Computed values

crystal & space group & experimental value & theory & remark & result \\
\hline
triclinic CuWO4 & - & - & RPBE & it relaxed far from the starting structure & second-order elastic constant C33 137 GPa; second-order elastic constant C44 49.8 GPa; second-order elastic constant C66 49.6 GPa \\
spinel LiTi2O4 & - & - & r2SCAN+rVV10 & - & magnetic moment per atom 0.08 μB per atom \\
D019 YAl3 & P6_3/mmc & formation enthalpy = -185.6 kJ/mol (Calvet calorimetry) & r2SCAN & - & formation energy from the elements -0.48 eV per atom \\
chalcopyrite CdGeAs2 & I-42d & - & rev-vdW-DF2 & - & volume per atom 25.7 Å³ per atom \\
rhombohedral Sm & - & - & SCAN & 4f moments left out & magnetic moment per atom 0.00 μB per atom \\
KV2O4(IO3)3 & Ima2 & volume = 15.30 Å³/atom (293 K, diffraction) & r2SCAN & - & volume per atom 15.1 Å³ per atom \\
Mo & Im-3m & C44 = 110 GPa (bcc, single crystal, 298 K) & r2SCAN & - & second-order elastic constant C33 491 GPa; second-order elastic constant C44 105 GPa; second-order elastic constant C66 105 GPa \\
Mn2ZnAs2 & P-3m1 & - & revPBE & - & formation energy from the elements -0.10 eV per atom \\
spinel CuRh2S4 & - & a = 9.72 Å (spinel) & r2SCAN+D4 & - & a 9.764 angstrom \\
La4FeSb2S10 & Pbcm & a = 15.066, b = 7.59, c = 13.341 Å (293 K, diffraction, on the paper's own axes) & PBEsol & - & a 14.918 angstrom; length of lattice vector b 7.509 angstrom; c 13.006 angstrom \\
MnP-type CrAs & - & ordered moment = 1.7 μB (orthorhombic MnP-type, powder, for Cr, neutron diffraction) & PBE0 & - & m_spin(Cr) 3.08 μ_B; m_spin(As) 0.00 μ_B \\
monoclinic Na2Ti3O7 & P2_1/m & - & r2SCAN+D4 & the highest of several in any direction & LO phonon frequency at Γ 961 1/cm \\